Simulation summary

Formula; Space group; System; Method; Remark; Result; measured
Mg3 Mo1 P4; Pmn2_1, #31; +1% strain along [100], no Poisson relaxation; PET-OMAD-S (machine-learned potential); -; lowest optical phonon at the zone centre (negative if imaginary) 51.51 cm⁻¹; -
Al1 Ga1 Lu2 N4; C2/m, #12; using the Sc2AlGaN4 cell parameters; DFT-HSE06; -; theoretical smallest direct gap 2.606 eV; -
Cu1 Zn3; I4/mmm, #139; using the Au3Cu cell parameters; DFT-PBEsol; -; lowest optical phonon at the zone centre (negative if imaginary) 66.98 cm⁻¹; -
zincblende indium monoantimonide; -; under uniaxial strain of -1% in the [110] direction; MVS; -; theoretical smallest direct gap 1.366 eV; unstrained InSb (zinc blende, F-43m): band gap 0.24 eV
LaGe (lanthanum monogermanide); P2_1/m, #11; -; DFT-HSE06; -; theoretical band gap 0.00 eV; LaGe (Pnma): band gap 0 eV (metallic, no gap)
Hf2Si (dihafnium silicide); I4/mcm, #140; -1.2% biaxial strain parallel to (001); DFT-r2SCAN; -; "density of states within about 0.2 eV of the Fermi level 0.372 states/eV per atom; energy relative to the unstrained cell 5.606 meV/atom; mean in-plane stress, positive in tension -4.025 GPa"; -
As2 La1 Ru2; I4/mmm, #139; -; r2SCAN+rVV10; -; volume 18.8 Å³ per atom; -
Ag4 Bi2 Ca1; R-3m, #166; -; DFT-HSE06; -; theoretical band gap 0.00 eV; -
Zr2Zn3Ga; Pmm2; -; DFT-r2SCAN; -; "density of states within about 0.2 eV of the Fermi level 0.463 states/eV per atom; Drude plasma energy (mean over directions) 3.592 eV; resistivity times mean free path, ρλ (mean over directions) 17.00 10⁻¹⁶ Ω m²"; -
ordered Al0.75In0.25Se; Pm-3m, #221; under uniaxial strain of -0.8% in the [110] direction; DFT-HSE06; -; lowest optical phonon at the zone centre (negative if imaginary) 55.01 cm⁻¹; -
Ba2 Bi1 K1 O1; P4/mmm, #123; -; BLYP+D3; -; electron effective mass 0.10 electron masses; -
As1 Pd1 Ru1; F-43m, #216; -; SOGGA; -; bulk modulus 211 GPa; -
Ni2 Te1; Cmcm, #63; -; DFT-r2SCAN; -; density of states within about 0.2 eV of the Fermi level 1.061 states/eV per atom; -
Al1 Rb1 Se2; I4/mcm, #140; -; evGW@r2SCAN; -; theoretical band gap 5.00 eV; -
A-type gadolinium(III) oxide; -; [1-100]–[0001] shear strain: +3.38%; DFT-PBEsol; -; lowest optical phonon at the zone centre (negative if imaginary) 102.8 cm⁻¹; -
CaWO4; I41/a; -; PET-MAD-S 1.6 (machine-learned potential); -; volume 13.0 Å³ per atom; volume 13.04 Å³/atom (298 K, diffraction)
AgBi3O6; P2/m; -; DFT-PBEsol; -; lowest optical phonon at the zone centre (negative if imaginary) 53.68 cm⁻¹; -
SmBi2O4Cl; P4/mmm; -; DFT-PBEsol; -; volume 16.7 Å³ per atom; volume 16.90 Å³/atom (diffraction)
cubic cadmium peroxide; Pa-3, #205; -2.4% biaxial strain parallel to (110); DFT-r2SCAN; -; volume 12.3 Å³ per atom; -
Ba1 Ge1 Mg4 Si2; P4/mmm, #123; -; DFT-HSE06; -; theoretical band gap 0.00 eV; -
Sr2CuAgF8; Fmmm; -; DFT-r2SCAN; doubtful: two programs disagree under PBEsol; magnetic moment 0.17 μB per atom; -
Ca1 Eu1 Ge6 Pd1 Pt1; Amm2, #38; -; DFT-r2SCAN; -; "density of states within about 0.4 eV of the Fermi level 0.627 states/eV per atom; spin polarisation near the Fermi level 50.41 %; shear modulus (Hill average) 29.50 GPa; Young's modulus (Hill average) 79.68 GPa; highest zone-centre vibration of the computed cell 246.0 cm⁻¹; largest spin moment on one atom 6.841 μB"; -
Au1 Cu4 Hf1; F-43m, #216; +2% biaxial strain parallel to (001); PET-OMat-S (machine-learned potential); without LO-TO splitting; highest zone-center phonon 320 cm⁻¹; -
Cu2 Ge1 Mg1 Se3 Te1; Cm, #8; -; DFT (LDA); doubtful: it includes the strain energy of another functional's geometry; formation energy -0.39 eV per atom; -